| Crystal | Symmetry | System | Theory | Remark | Result | expt. |
|---|---|---|---|---|---|---|
| RhCo | P-6m2 | - | LDA | doubtful: it includes the strain energy of another functional's geometry | E_form 0.10 eV per atom | - |
| cesium rubidium tin iodide CsRbSnI6 | #216 | - | GGA-PBE | - | E_form -1.04 eV per atom | - |
| titanium vanadium oxide TiVO4 | #65 | (100) face, 13.0 Å thin film | GGA-PBE | - | γ_surf 0.19 J m⁻² | - |
| MgAl2 | Cmcm | neutral Mg vacancy, 36-atom cell, Al-rich | GGA-PBE | - | defect formation energy 0.70 eV | - |
| zirconium titanium silicide ZrTiSi2 | #26 | (010) face, 10.3 Å thin film | GGA-PBEsol | - | vacuum work function 3.81 eV | - |
| Mg3P2O8 | R-3m | - | GGA-PBEsol | - | E_form -2.56 eV per atom | Mg3P2O8 (P21/c): formation enthalpy -3745.1 kJ/mol, or -2.9858 eV/atom (powder, 298.15 K, weighted average of calorimetric and third-law values, calorimetry and equilibrium data) |
| manganese niobium carbide MnNbC2 | #194 | (10-10) face, 12.2 Å thin film | r²SCAN | doubtful | near-Fermi-level density of states (DOS, window half-width ≈ 0.2 eV) 0.475 states/eV per atom | - |
| Fe2P | P-62m | As substituting for P (site 2 of 2), 1 in 9 | GGA-PBE | - | near-Fermi-level density of states (DOS, window half-width ≈ 0.4 eV) 0.921 states/eV per atom; degree of spin polarisation around EF -50.18 %; total spin moment per cell 26.25 μ_B; largest atomic spin magnetic moment 2.214 μ_B | - |
| mercury zinc sulfide HgZn3S4 | #115 | neutral Hg_{Zn} (site 1 of 2), +1.2% biaxial strain in the (001) plane of the ordered structure, 32-atom supercell, referenced to the pure elements | PET-OMat-S (machine-learned potential) | - | defect formation energy 1.56 eV | - |
| cadmium arsenide CdAs | #61 | (010) face, 3.9 Å thin film | HSE06@PBE | - | calculated bandgap 1.30 eV | - |
| (11-20) Cd2ClP surface | #156 | 4.3 Å thin film | GGA-PBEsol | - | VBM depth below vacuum 5.72 eV | - |
| Al3GaSe2Te2 | #5 | - | MACE-MPA-0 (machine-learned potential) | - | E_form -0.26 eV per atom | - |
| zirconium silicide Zr3Si | #86 | (100) face, 10.9 Å thin film | GGA-PBEsol | - | near-Fermi-level density of states (DOS, window half-width ≈ 0.2 eV) 1.138 states/eV per atom | - |
| CrPS4 | #12 | - | HSE03 | - | largest atomic spin magnetic moment 3.059 μ_B | ordered moment 2.8 μB (for Cr, give or take 0.1, at 3 K, by neutron diffraction, on a powder) |
| BiCu4P3S4 | #6 | - | GGA-PBE | doubtful: it includes the strain energy of another functional's geometry | E_form -0.15 eV per atom | - |
| HfZrCO | R3m | (11-20) surface, 4.9 Å film | GGA-PBEsol | - | average nearest-neighbour interatomic distance 2.203 Å; height difference between the highest and lowest nuclei in the film 3.265 Å; min. internuclear distance 2.166 Å | - |
| SeTeZr | #156 | - | LDA | - | atomic volume 25.7 A^3/atom | - |
| WC-type NNb | #187 | - | GGA-PBEsol | - | near-Fermi-level density of states (DOS, window half-width ≈ 0.2 eV) 0.119 states/eV per atom | - |
| ZrSSe | P-6m2 | neutral Se-on-S antisite, 24-atom cell | GFN1-xTB (tight binding) | doubtful: it relaxed to a cell whose proportions differ from the given one's by over 8% | near-Fermi-level density of states (DOS, window half-width ≈ 0.4 eV) 0.618 states/eV per atom | - |
| palladium germanide PdGe | #198 | - | PET-OMAD-S (machine-learned potential) | - | atomic volume 15.3 A^3/atom | PdGe (Pnma): volume 15.75 Å³/atom (diffraction) |
| FeNi | Pm-3m | - | LDA | - | atomic volume 10.6 A^3/atom | FeNi (P4/mmm): volume 11.49 Å³/atom (diffraction) |
| Fe3Co5 intermetallic | #25 | Ru_{Fe} (site 3 of 3), x_Ru = 8.33% | GGA-PBE | - | near-Fermi-level density of states (DOS, window half-width ≈ 0.4 eV) 0.973 states/eV per atom; degree of spin polarisation around EF -61.80 %; total spin moment per cell 65.42 μ_B; largest atomic spin magnetic moment 2.718 μ_B | - |
| Mg3ZnSe3S | P4/mmm | - | GGA-PBEsol | doubtful | near-Fermi-level density of states (DOS, window half-width ≈ 0.4 eV) 0.054 states/eV per atom | - |
| hafnium iridium platinum silicide Hf2IrPtSi2 | #26 | neutral V_{Si} (site 2 of 2), vs. pure elements, 24 atoms/cell | r²SCAN | - | defect formation energy 2.85 eV | - |